Computed values

[SevenNet-l3i5+D3(BJ) (machine-learned potential)] triclinic C12H24N2S2 in P-1, no. 2: mean atomic volume = 8.6 Å^3/atom
[r²SCAN] rhombohedral ScBi2FeO6 in R-3, no. 148: mean atomic volume = 13.2 Å^3/atom
[r²SCAN] cubic BaSrTaNbO6 in F-43m, no. 216: mean atomic volume = 13.5 Å^3/atom
[GGA-PBEsol] orthorhombic LiSnNO in Pmmn, no. 59: mean atomic volume = 10.7 Å^3/atom
[GGA-PBEsol] triclinic HgZn2Cd2STe4 in P1, no. 1, P1 order with 56% unlike pairs: mean atomic volume = 29.5 Å^3/atom
[r²SCAN] Ga5Al3P8 in R3m: mean atomic volume = 20.3 Å^3/atom
[PET-OMat-S (machine-learned potential)] Fe3Co3PdNi5 in Pmm2, at 8 GPa: mean atomic volume = 10.7 Å^3/atom
[HSE06] cubic uranium trisilicide (USi3) in Pm-3m, no. 221: mean atomic volume = 15.8 Å^3/atom [experiment: volume 16.44 Å³/atom (diffraction)]
[r2SCAN+D3(BJ)] rhombohedral CeNF in R-3m, no. 166: mean atomic volume = 14.3 Å^3/atom
[GGA-PBEsol] rhombohedral InGa6As7 in R3m, no. 160: mean atomic volume = 23.5 Å^3/atom
[r2SCAN+D3(BJ)] C20H16Br4FeS8Se8 in P-1, -0.5% uniaxial strain along [010]: mean atomic volume = 15.7 Å^3/atom
[PET-OMat-S (machine-learned potential)] monoclinic Mo5Cu3Ni2 in Cm, no. 8, at 10 GPa: mean atomic volume = 13.1 Å^3/atom
[GGA-PBEsol] hexagonal HfMo6P4 in P-6m2, no. 187, at 1.5 GPa: mean atomic volume = 14.4 Å^3/atom
[MACE-MPA-0 (machine-learned potential)] monoclinic HfZrTiNi4As3P in Pm, no. 6, +1% biaxial strain in the (001) plane: mean atomic volume = 15.5 Å^3/atom
[r2SCAN+rVV10] orthorhombic Pt10SnPb in Pmmm, no. 47: mean atomic volume = 16.0 Å^3/atom
[r²SCAN] tetragonal CsHI2 in I4/mcm, no. 140, -1.5% uniaxial strain along [100]: mean atomic volume = 42.8 Å^3/atom